DFT results

Formula; Symmetry; experiment; Functional; Result
Cs1 Lu1 S2; P6_3/mmc, no. 194; a = 3.98 Å; PBEsol; "lattice parameter a 3.949 Å; unit-cell parameter c 15.78 Å"
Hf1 O4 Zr1; Pban, no. 50; -; PBEsol; "lattice parameter a 5.047 Å; b 5.158 Å; unit-cell parameter c 5.043 Å; calculated density 8.442 g cm⁻³; average distance from each atom to its closest neighbor 2.048 Å; mean Hf–neighbor distance (4 nearest neighbors) 2.041 Å"